Q: What does PBEsol give for hexagonal gadolinium(III) oxide?
A: The highest zone-centre vibration of the computed cell is 572.9 cm⁻¹ and the largest spin moment on one atom is 6.839 μB.

Task: estimate the r2SCAN result for ordered Ga$_{0.2}$Al$_{0.8}$N (Imm2, orthorhombic).
Answer: lattice constant a 3.108 Å, lattice constant b 15.54 Å, lattice constant c 4.393 Å, density 3.877 g/cm³, mean distance to the nearest neighbour 1.893 Å and shortest distance from Ga to its first shell of neighbours 1.943 Å

Q: What does HSE06 give for Ca2MnO3 (Immm) (on the lattice of Ca2CuO3)?
A: The magnetic moment is 0.60 μB/atom.

Task: estimate the DD-r2SCANH result for ordered Ga$_{0.25}$Sc$_{0.25}$In$_{0.5}$N (Cm, monoclinic).
Answer: calculated band gap 2.34 eV

When Si (Fd-3m) is measured, the transverse speed of sound is 5.32 km/s (298 K, quasi-isotropic) and the Debye temperature is 636 K (calorimetric, near 0 K, from T^3 law).
Q: What does r2SCAN give for open-framework elemental silicon (Si24)?
A: The transverse speed of sound in a polycrystal is 4.950 km/s and the elastic Debye temperature is 586.5 K.

Q: What does HSE06 give for RbPbI$_3$ (rubidium triiodoplumbate) (I4/mcm, tetragonal) (with the lattice vectors of CsPbI$_3$)?
A: The calculated smallest direct gap is 2.168 eV.

Q: What does MACE-MPA-0 (machine-learned potential) give for ordered Hf$_{0.75}$Ti$_{0.25}$Ir (Imm2, orthorhombic) (-1% isotropic strain within the (100) plane)?
A: The energy relative to the unstrained cell is 3.134 meV/atom and the mean in-plane stress, positive in tension is -2.845 GPa.

Q: What does MS-B86bl give for ordered YPd$_2$Sn$_{0.5}$Si$_{1.5}$ (Amm2, orthorhombic)?
A: The formation energy is -0.90 eV/atom.

When unstrained PdSi (Pnma) is measured, the volume is 14.65 Å³/atom (diffraction).
Task: estimate the HSE06 result for orthorhombic palladium monosilicide (-1.2% isotropic strain within the (100) plane).
Answer: volume 14.4 Å³/atom

Measurements on unstrained SrIn2O4 (tunnel structure, Pnma) find a band gap of 3.6 eV.
Task: estimate the r2SCAN+D3(BJ) result for SrIn2O4 (Pnma) (-1% biaxial strain in the (010) plane).
Answer: calculated band gap 2.64 eV

Task: estimate the v2-sregTM result for BaSrGeSe4 (Pm).
Answer: hole mass (harmonic mean over directions) 0.499 m_e

Q: What does LDA give for As1 Cu1 Ge2 Sb2 (Cm, monoclinic)?
A: The density of states within about 0.4 eV of the Fermi level is 0.150 states/eV per atom.